Computed values

| formula | symmetry | case | expt. | functional | remark | result |
|---|---|---|---|---|---|---|
| SnPt2O6 | C2/m | - | - | DFT (LDA) | doubtful | conduction-band effective mass 1.03 m0 |
| CoPt2Cu2Al | Fmm2 | - | - | DFT-PBEsol | - | a-axis length 4.691 Å; b lattice parameter 7.705 Å; lattice parameter c 8.862 Å; density 12.51 g cm⁻³; mean nearest-neighbour distance 2.408 Å; minimum first-shell distance around Pt 2.561 Å |
| MnRh2Al4 | R-3m | - | - | PBEsol+DMFT | - | largest long-lived d-shell local moment in the paramagnetic state 2.989 μ_B; max. d-shell μ_inst 3.234 μ_B |
| elpasolite Rb2NaNiF6 | - | - | - | DFT-PBEsol | - | density of states within about 0.2 eV of the Fermi energy 0.479 states/eV per atom; spin polarization near EF 100 %; maximum local spin moment 0.772 μ_B |
| LaSO | Cmce | - | volume 19.43 Å³/atom (diffraction) | B3PW91 | - | volume per atom 19.5 Å3/atom |
| In5AlN3As3 | P3m1 | - | - | SevenNet-0 (machine-learned potential) | without LO-TO splitting | maximum zone-center phonon frequency (no LO-TO splitting) 473 cm^-1 |
| wurtzite germanium carbide | - | -1.5% biaxial strain in the (0001) plane | - | PET-OMat-S (machine-learned potential) | - | volume per atom 11.9 Å3/atom |
| Pd2Cd | P63/mmc | - | - | hybrid DFT (HSE06) | - | calculated band gap 0.00 eV |
| Au2CdGeTe4 | I-42m | - | - | hybrid DFT (HSE06) | - | density of states within about 0.2 eV of the Fermi energy 0.018 states/eV per atom |
| Bi2GeO5 | Cmc21 | +3% biaxial strain in the (001) plane, other dimensions held | - | MACE-MPA-0 (machine-learned potential) | - | strain energy per atom 12.13 meV per atom; avg. in-plane stress (+ = tension) 3.823 GPa |
| ordered IrCoSi0.75Ge0.25 | Pm | - | - | DFT (r2SCAN) | - | density of states within about 0.4 eV of the Fermi energy 0.525 states/eV per atom; spin polarization near EF -25.19 %; maximum local spin moment 1.509 μ_B |
| high-temperature cubic Ni3Sn | - | at 16 GPa | - | sX-LDA | - | density of states within about 0.2 eV of the Fermi energy 0.364 states/eV per atom; ⟨vF⟩ 8.995 10⁵ m/s |
| PuIr3B2 | P6/mmm | +0.8% biaxial strain in the (0001) plane | - | MACE-MPA-0 (machine-learned potential) | - | strain energy per atom 2.202 meV per atom; avg. in-plane stress (+ = tension) 3.236 GPa |
| TaNb2WTe8 | Imm2 | - | - | hybrid DFT (HSE06) | - | calculated band gap 0.00 eV |
| GdCdAsO | P4/nmm | -1.6% biaxial strain in the (001) plane | - | DFT-PBEsol | - | maximum local spin moment 6.763 μ_B; strain energy per atom 5.355 meV per atom; avg. in-plane stress (+ = tension) -2.876 GPa |
| MoSnS2Te2 | P-3m1 | - | - | DFT (LDA) | - | volume per atom 21.7 Å3/atom |